At the optB88-vdW level, a free-standing 2D crystal of WMoReS6 in Cm (1 layer) shows a density of states within about 0.2 eV of the Fermi level of 0.477 states/eV per atom.
At the PBE level, a neutral Zr vacancy in ZrPtSi in Pnma (24-atom cell) shows a calculated gap between filled and empty levels of 0.000 eV.
At the RPBE level, the (010) surface plane of ScNb2VB4 in Amm2 (6.6 Å film) (remark: doubtful: it includes the strain energy of another functional's geometry) shows a surface energy of 3.12 J/m².
According to PBE, Ga4Al2AsN3P2 in C2 (remark: doubtful: the gap is so narrow that the bands may be inverted) has a hole mass (harmonic mean over directions) of 0.205 m_e.
According to PBEsol, PtPdTe2Se2 in P3m1 has a density of states within about 0.4 eV of the Fermi level of 0.383 states/eV per atom.
At the PBEsol level, the (110) surface plane of B1 zinc(II) oxide (10.6 Å film) shows a work function of 5.12 eV. In experiments on ZnO (wurtzite, P63mc), the work function is 4.5 eV (nominal, varies with doping and surface).
According to LDA, MoGeSi in I4mm has a lowest optical phonon at the zone centre (negative if imaginary) of 203.5 cm⁻¹.
According to AM05, a neutral N vacancy in Ba3N in P-31m (24-atom cell) has a density of states within about 0.4 eV of the Fermi level of 0.795 states/eV per atom.
At the PBE level, Ag3InBi2O6 in C2/m shows a formation energy of -0.84 eV per atom.
According to PBEsol, Cs3RbH4 in Pm-3m has a volume of 29.7 Å³ per atom.
According to PBEsol, CoIr in P4/mmm (remark: doubtful: it includes the strain energy of another functional's geometry) has an energy of mixing from Ir and Co in the Fm-3m structure of 18.28 meV/atom.
According to revPBE, a neutral vacant Au site (Va_{Au}) in NaAu2 in I41/amd (under -0.5% of biaxial strain in the (001) plane, 24-atom cell) has a density of states within about 0.4 eV of the Fermi level of 0.268 states/eV per atom.
According to PBE+D3(BJ), a free-standing 2D crystal of ordered Ge0.5Si0.5P in Cm (1 layer) has a formation energy of 0.01 eV per atom.
At the PBE+D3(BJ) level, a neutral Sc-on-Se antisite (Sc_{Se}) in Sc3NSe3 in P-62m (28-atom cell, from the pure elements) shows a formation energy of 1.44 eV.
At the LDA level, BN (boron nitride) in Fmm2 shows a volume of 8.6 Å³ per atom. As measured, BN (F-43m) has a volume of 5.91 Å³/atom (diffraction).
According to r²SCAN+SOC, orthorhombic lanthanum cuprate has a density of states within about 0.4 eV of the Fermi level of 0.136 states/eV per atom.